Formula & Space group & Case & observed & Method & Remark & Result \\
\hline
layered perovskite SRO214 & - & $\mathrm{Sc_{Ru}}$ center, 1 in 5 & - & HSE06 & doubtful: the cells may be in different spin or electronic states, so their differences needn't come from the stated change & substitutional energy -7.11 eV \\
Ca2Cu2Ga & Immm & (100) surface, 6.3 Å film & - & HSE06 & doubtful: it includes the strain energy of another functional's geometry & surface energy per unit area 0.85 J m-2 \\
wurtzite-stannite CZSiS & - & $\mathrm{Sb_{Si}}$ center, 1 in 4 & undoped Cu2ZnSiS4 (orthorhombic, wurtzite-derived, Pmn21): band gap = 2.94 eV & HSE06 & - & calculated largest energy gap near the Fermi level 1.062 eV; calculated E$_{gap}$ (HOMO-LUMO) 0.669 eV; total spin moment per cell 1 μ_B; largest local spin magnetic moment μ$_{spin}$ 0.160 μ_B \\
orthorhombic MoPtPd & Imm2, orthorhombic & (010) facet, 9.8 Å film & - & r²SCAN & - & average distance from each atom to its closest neighbor 2.689 Å; slab thickness between the outermost nuclei 7.970 Å; closest atom–atom distance 2.640 Å \\
Pd20Te7 & R-3 & Co substituting for Pd (site 1 of 4), 1 in 20 & - & HSE06 & - & average DOS within approximately ±0.4 eV of the Fermi level 0.323 states/eV per atom; spin polarization around the Fermi energy -1.20 %; total spin moment per cell 2.068 μ_B; largest local spin magnetic moment μ$_{spin}$ 2.041 μ_B \\
orthorhombic Hf$_2$Nb$_2$CN$_2$ & Imm2, orthorhombic & - & - & r²SCAN & - & volume 12.9 Å3/atom \\
cubic ScNiSn & F$\bar{4}$3m, cubic & - & ScNiSn (Pnma): volume = 18.03 Å³/atom (diffraction) & PET-OMat-S (machine-learned potential) & - & volume 19.6 Å3/atom \\
Co2NiCu3 & P3m1 & - & - & r²SCAN & - & lowest zone-centre optic mode frequency (negative when imaginary) 57.30 cm^-1 \\
hexagonal HgP$_2$ & P6$_3$/mmc, hexagonal & - & - & TM & doubtful: it includes the strain energy of another functional's geometry & formation energy 0.04 eV atom⁻¹ \\
Al5AsTe2Se2 & Immm & - & - & PBEsol & - & density ρ 4.886 g/cm^3; average distance from each atom to its closest neighbor 2.654 Å; cell parameter a 3.880 Å; b 5.500 Å; cell parameter along the c axis 19.84 Å; mean separation ⟨d⟩ between selenium and its 6 closest neighbors 2.775 Å \\
monoclinic Ba$_4$Ga$_2$O & P2$_1$/m, monoclinic & $\mathrm{Si_{Ga}}$ center (7-fold site), 1 in 8 & - & PBEsol & - & substitutional energy -0.06 eV \\
ZrTeS$_4$ & - & $\mathrm{Se_{S}}$ center (next to 2 Te and 1 Zr) in a sheet, 1 in 48 & - & PBEsol & - & electron affinity (EA) 4.80 eV \\
V6RhPt & Pm-3 & Ir substituting for Rh, 1 in 4 & - & r²SCAN & - & average DOS within approximately ±0.4 eV of the Fermi level 1.022 states/eV per atom \\
Sc2ZrN3 & Immm & - & - & HSE12s & - & average DOS within approximately ±0.2 eV of the Fermi level 0.161 states/eV per atom \\
orthorhombic Na$_2$PtSe$_2$ & Cmc2$_1$, orthorhombic & - & - & HISS & - & calculated E$_g$ (direct) 2.931 eV \\
AuIn2 & Fm-3m & Ti substituting for Au, 1 in 8 & - & PBEsol & - & average DOS within approximately ±0.4 eV of the Fermi level 0.442 states/eV per atom \\
monoclinic BaPt$_3$ & C2/m, monoclinic & $\mathrm{V_{Pt}}$[0] center (site 2 of 3), 36-atom cell & - & r²SCAN & - & mean outward displacement of first-shell atoms from the defect site -0.003 Å; maximum host-atom displacement 0.126 Å \\
L12 PdCu$_3$ & - & $\mathrm{Y_{Pd}}$ center, 1 in 8 & - & r2SCAN+SOC & - & substitutional energy 0.84 eV \\
orthorhombic Pb$_4$SSe$_3$ & Cmmm, orthorhombic & $\mathrm{I_{Se}}$ center (site 1 of 2), 1 in 12 & - & MACE-MPA-0 (machine-learned potential) & - & substitutional energy 0.31 eV \\
orthorhombic NbMo$_2$Ir & Ama2, orthorhombic & - & - & PET-MAD-S 1.6 (machine-learned potential) & - & volume 15.9 Å3/atom \\
tetragonal TaVP$_2$O$_{10}$ & P4mm, tetragonal & - & - & PBEsol & - & direction-averaged optical dielectric constant 4.581; long-wavelength refractive index n$_∞$ averaged over polarisation directions 2.140 \\
hexagonal ScPd$_2$Ga & P6$_3$/mmc, hexagonal & - & - & mBEEF & - & average DOS within approximately ±0.2 eV of the Fermi level 0.615 states/eV per atom \\
tetragonal HfTi$_3$Cu$_2$ & P4mm, tetragonal & (110) facet, 6.3 Å film & - & MACE-MPA-0 (machine-learned potential) & - & surface energy per unit area 1.74 J m-2 \\
orthorhombic Pb$_4$Se$_3$Te & Cmmm, orthorhombic & $\mathrm{Bi_{Te}}$ center, 1 in 4 & - & LDA & - & calculated E$_{gap}$ (HOMO-LUMO) 0.000 eV \\